First-principles data

At the SG4 level, HfMoGe4 (#12) shows a formation energy from the elements of -0.39 eV per atom.
According to r2SCAN+SOC, CdCu4 (#87) (remark: doubtful: it includes the strain energy of another functional's geometry) has a formation energy from the elements of 0.06 eV per atom.
At the PET-OMat-S+D3(BJ) (machine-learned potential) level, half-Heusler ZrRhSb shows a formation energy from the elements of -1.00 eV per atom.
According to PBEsol, HfThCl8 (#119) has a formation energy from the elements of -2.00 eV per atom.
At the PBEsol level, InAl2NP2 (#119) shows a formation energy from the elements of -0.48 eV per atom.
At the r²SCAN level, LaIrCo2 (#12) shows a formation energy from the elements of -0.23 eV per atom.
According to r2SCAN+rVV10, BaZnH2O2At2 (#8) (remark: doubtful: it includes the strain energy of another functional's geometry) has a formation energy from the elements of -1.52 eV per atom.
At the PBEsol level, Rh2Ni4In2BC (#139) shows a formation energy from the elements of -0.20 eV per atom.
At the r²SCAN level, HfTiZnGa (#119) shows a formation energy from the elements of -0.36 eV per atom.
According to mBEEF, Zn3Si (#25) (remark: doubtful: it includes the strain energy of another functional's geometry) has a formation energy from the elements of 0.30 eV per atom.
At the MACE-MPA-0+D3(BJ) (machine-learned potential) level, ordered Cu2SnSe1.5S0.5Te (#1) shows a formation energy from the elements of -0.22 eV per atom.
At the PBEsol+SOC level, ZrPd (#129) shows a formation energy from the elements of -0.60 eV per atom. When ZrPd (Cm) is measured, the formation enthalpy is -122.6 kJ/mol, or -0.6353 eV/atom (high-temperature mixing calorimetry at 1400 K).
According to r²SCAN, gallium phosphate (#82) has a formation energy from the elements of -2.31 eV per atom. In experiments on GaPO4 (trigonal, P3121), the formation enthalpy is -1413 kJ/mol.
At the rSCAN level, RbGaGe (P63/mmc) shows a formation energy from the elements of -0.24 eV per atom.
At the WC level, ZnIn2PbCl6 (#146) (remark: doubtful: it includes the strain energy of another functional's geometry) shows a formation energy from the elements of -0.96 eV per atom.
At the PBEsol level, ordered Ta0.5Nb0.5N (#157) shows a formation energy from the elements of -1.34 eV per atom.